DFT-r2SCAN predicts that AlAuY₂O₅ [P6̄m2] has a modulus of elasticity in shear of 36 GPa and an elastic modulus (E) of 100 GPa.
DFT-HSE06 predicts that ZrTe₂O₆ [P2₁/c] has a calculated smallest valence-to-conduction band separation at the same k-point of 4.81 eV.
r²SCAN+rVV10 predicts that Al₄InTl₃Na₄K₄F₂₄ [P4̄2m] has a volume of 13 Å³ per atom.
DFT-r2SCAN gives ThLa₃O₆I [Cmcm] a modulus of elasticity in shear of 31 GPa and an elastic modulus (E) of 80 GPa.
DFT-HSE06 gives InHg₂CuS₄ [Pmn2₁] a calculated electronic band gap of 0.7 eV.
an estimate of Ce³⁺'s light (PBEsol ΔSCF and a learned potential's force constants, scaled to measurement) predicts that CaB2O2(OH)4 [C2/c] has an estimated Ce³⁺ 5d–4f photoluminescence (PL) energy of 3.50 eV.
DFT-HSE06 predicts that calcium nitride fluoride (Ca₂NF) [I4₁/amd] has a total magnetic moment per atom of 0.0 Bohr magnetons per atom.
DFT-r2SCAN gives the (111) surface of ScCuO₃ [Pnma] a valence band maximum below the vacuum level of 6.2 eV.
r²SCAN+rVV10 gives NbKTe₂ [R3m] a ΔE_f of -0.8 eV per atom.
DFT-r2SCAN gives MgBeO2 [I-42d] a total magnetic moment per atom of 0.0 Bohr magnetons per atom.
DFT-HSE06 predicts that Sr9Pb3Ir8O36 [R32] has a ΔE_f of -1.4 eV per atom.
r²SCAN+D4 predicts that RaZnAlSbTe2 [P2221] has a calculated electronic band gap of 1.1 eV.
r²SCAN+rVV10 gives Zn3In2Ge3Te9 [P3m1] a decomposition energy ΔE_d (compound minus competing phases) of 89 meV atom⁻¹.
r²SCAN+U predicts that Ge2MoO6 [P21/c] has a ρ_calc of 6.27 g/cm3 and a decomposition energy ΔE_d (compound minus competing phases) of 41 meV atom⁻¹.
r²SCAN+rVV10 gives SnIn₂MgAs₄ [I4̄] a total magnetic moment per atom of 0.0 Bohr magnetons per atom.
DFT-r2SCAN predicts that Ti₈C₃N₄ [P4₃32] has a ρ_calc of 5.06 g/cm3, a decomposition energy ΔE_d (compound minus competing phases) of -24 meV atom⁻¹, an E_coh per atom of 6.85 eV per atom and a N(E_F) of 0.30 per eV per atom.
r²SCAN+rVV10 predicts that CoSiTe [Pbca] has a modulus of elasticity in shear of 99 GPa and an elastic modulus (E) of 234 GPa.
DFT-r2SCAN predicts that the (010) surface of Hf2B3 [Cmcm] has a work function φ of 4.0 eV.
DFT-HSE06 gives AlBaGeN₃ [Pmn2₁] a volume of 14 Å³ per atom.
HSE06 (on a learned potential's structures, which DFT didn't relax again where its forces were small, with any size correction from that potential's own relaxations, and in HSE06's lattice) gives Sr2Mn2O4Se [Pnma] a HSE06 diffusion barrier for interstitial copper along the most favourable path of 0.66 eV.
DFT-r2SCAN predicts that LaCuGe [P63/mmc] has a volume of 22 Å³ per atom.
DFT-r2SCAN gives NaNi2AlO6 [C2/m] a total magnetic moment per atom of 0.0 Bohr magnetons per atom.
derived from a search for surface states (r²SCAN+rVV10) predicts that Sn₂MgAg₂Cl₈ [C2/m] (remark: may differ on a face or cut of like energy) has a fraction of the bulk semilocal band gap retained at the surface of 97 %.
r²SCAN+rVV10 gives In₂AsO₄I [P1̄] a ΔE_f of -1.5 eV per atom.